Simulation summary

* Pb2P2O7 [P21/c]: GLLB-SC (remark: doubtful) hole effective mass (harmonic mean over directions) 1.044 m0
* CuAgCl2 [No. 166]: GFN1-xTB (tight binding) (remark: without LO-TO splitting) highest optical phonon frequency at Γ 245 cm^-1
* Al7Rh3TaW [No. 149]: PET-OMAD-S (machine-learned potential) mean atomic volume 14.8 Å3/atom
* body-centered tetragonal zinc monoxide, uniaxially strained by -2.25% along [100], zero transverse strain: HSE06@PBE calculated band gap 2.64 eV; vs experiment: unstrained ZnO (hexagonal): band gap 3.2 eV (300 K, direct)
* Al3AsSb2 [No. 156]: r2SCAN+D3(BJ)-ATM (remark: without LO-TO splitting) highest optical phonon frequency at Γ 367 cm^-1
* lead(II) titanate (PbTiO3) [No. 38]: rSCAN calculated band gap 2.51 eV
* digallium trisulfide (Ga2S3) [No. 167], (0001)-plane biaxial strain: +1.2%: CHGNet 0.3.0 (machine-learned potential) mean atomic volume 19.6 Å3/atom; vs experiment: unstrained Ga2S3 (Cc): volume 21.34 Å³/atom (294 K, diffraction)
* AlScLu2O6 [No. 187]: GGA-PBEsol hole effective mass (harmonic mean over directions) 1.505 m0, arithmetic mean of the Voigt and Reuss shear moduli 79.67 GPa, Hill-averaged Young's modulus 208.1 GPa, second-order elastic constant C11 273.4 GPa, second-order elastic constant C12 138.2 GPa